{"formula": "tetragonal CoGd10Sb4Sn", "sg": "I422", "xc": "PBE+U", "volume [Å³ per atom]": 28.0}
{"formula": "triclinic Br12NiTa2", "sg": "P-1", "xc": "rVV10", "volume [Å³ per atom]": 28.3}
{"formula": "cubic CuTa", "sg": "Pm-3m", "xc": "DFT (PBEsol)", "volume [Å³ per atom]": 14.7}
{"formula": "Ru3CoAgAl4", "sg": "Fmm2", "case": "+2.4% biaxial strain in the (001) plane", "xc": "r2SCAN meta-GGA", "volume [Å³ per atom]": 14.1}
{"formula": "orthorhombic As2In3Sb", "sg": "Immm", "xc": "DFT (PBEsol)", "volume [Å³ per atom]": 24.3}
{"formula": "tetragonal AlInNa2Se4", "sg": "I-4", "xc": "DFT (PBEsol)", "volume [Å³ per atom]": 27.8}
{"formula": "monoclinic Hf2InTe4", "sg": "P2/m", "xc": "MACE-MPA-0 (machine-learned potential)", "volume [Å³ per atom]": 34.0}
{"formula": "rock-salt BaS", "sg": "Fm-3m", "case": "+2.4% biaxial strain in the (111) plane", "xc": "DFT (PBEsol)", "volume [Å³ per atom]": 32.6, "measured": "unstrained BaS (Fm-3m): volume = 32.58 Å³/atom (diffraction)"}
{"formula": "Bi2WO6", "sg": "Aea2", "case": "-1% biaxial strain in the (100) plane", "xc": "r2SCAN meta-GGA", "volume [Å³ per atom]": 13.7, "measured": "unstrained Bi2WO6 (Pca21): volume = 13.55 Å³/atom (diffraction)"}
{"formula": "rhombohedral Ba2H3In3Sn3Sr", "sg": "R3", "xc": "HSE06 hybrid DFT", "volume [Å³ per atom]": 26.1}
{"formula": "tetragonal Ag3Pt4Sn", "sg": "I4/mmm", "case": "(110) in-plane biaxial strain of +2.4%", "xc": "PET-OMAD-S (machine-learned potential)", "volume [Å³ per atom]": 16.4}
{"formula": "monoclinic As2O9S2", "sg": "P21/c", "case": "pressurized to 2 GPa", "xc": "r²SCAN+D3(BJ)+SOC", "volume [Å³ per atom]": 12.7, "measured": "As2O9S2 (P21/c) at ambient pressure: volume = 14.13 Å³/atom (diffraction)"}
{"formula": "cubic PbSnZr6", "sg": "Pm-3", "xc": "MACE-MPA-0 (machine-learned potential)", "volume [Å³ per atom]": 22.4}
{"formula": "monoclinic FeO4P", "sg": "C2", "xc": "PET-OMat-S (machine-learned potential)", "volume [Å³ per atom]": 17.8, "measured": "FeO4P (P3121): volume = 13.66 Å³/atom (293 K, diffraction)"}
{"formula": "monoclinic IrO6Sr2Zr", "sg": "C2/m", "case": "pressurized to 2 GPa", "xc": "DFT (PBEsol)", "volume [Å³ per atom]": 12.7}
{"formula": "Nb2CrMn3Ru6", "sg": "C2/m", "xc": "DFT (PBEsol)", "volume [Å³ per atom]": 13.8}
{"formula": "TlSe-type In0.5Ga0.5Se", "case": "uniaxial strain ε = +2.4% along [110]", "xc": "HISS", "volume [Å³ per atom]": 26.3}
{"formula": "trigonal K2MnO8PbV2", "sg": "P-3m1", "xc": "PET-OMat-S (machine-learned potential)", "volume [Å³ per atom]": 15.1}
{"formula": "monoclinic C16H11BrO", "sg": "P21/c", "case": "pressurized to 2 GPa", "xc": "HSE06+D3", "volume [Å³ per atom]": 9.3, "measured": "C16H11BrO (P21/c) at ambient pressure: volume = 10.64 Å³/atom (153 K, diffraction)"}
{"formula": "rhombohedral CdMgPt3Si", "sg": "R3m", "xc": "r2SCAN meta-GGA", "volume [Å³ per atom]": 16.3}
{"formula": "tetragonal BiLuZr", "sg": "P4/nmm", "xc": "WC", "volume [Å³ per atom]": 25.1}
{"formula": "orthorhombic ordered Cd0.2Zn0.8O", "sg": "Immm", "xc": "r2SCAN meta-GGA", "volume [Å³ per atom]": 10.5}
{"formula": "tetragonal AlCd2O4", "sg": "I4/mmm", "xc": "DFT (PBEsol)", "volume [Å³ per atom]": 11.2}
{"formula": "tetragonal GeNiZr", "sg": "P4/nmm", "xc": "r2SCAN meta-GGA", "volume [Å³ per atom]": 15.8}
{"formula": "Be2Cd3Se3Te2", "sg": "R3m", "xc": "DFT (PBEsol)", "volume [Å³ per atom]": 25.7}
{"formula": "rhombohedral MgO", "sg": "R3m", "xc": "DFT-LDA", "volume [Å³ per atom]": 11.5, "measured": "MgO (Fm-3m): volume = 9.33 Å³/atom (298 K, diffraction)"}
{"formula": "tetragonal CuGe2LaZn", "sg": "I-4m2", "xc": "DFT (PBEsol)", "volume [Å³ per atom]": 18.3}
{"formula": "orthorhombic Hg4Se4TeZn", "sg": "Imm2", "case": "(001) in-plane biaxial strain of +1%", "xc": "GAM", "volume [Å³ per atom]": 32.7}
{"formula": "SrGaTaO5", "sg": "C2/c", "case": "+1.5% uniaxial strain along [010]", "xc": "DFT (PBEsol)", "volume [Å³ per atom]": 13.7}
{"formula": "orthorhombic CuMoRuW", "sg": "Pmm2", "xc": "r2SCAN meta-GGA", "volume [Å³ per atom]": 14.2}
{"formula": "tetragonal AgGa3Sr", "sg": "I4mm", "xc": "PET-OMat-S (machine-learned potential)", "volume [Å³ per atom]": 22.3}
{"formula": "Ca2SnO4", "sg": "I4/mmm", "case": "at 16 GPa", "xc": "rigid-ion Morse (force field)", "volume [Å³ per atom]": 12.4, "measured": "Ca2SnO4 (Pbam) at ambient pressure: volume = 13.02 Å³/atom (diffraction)"}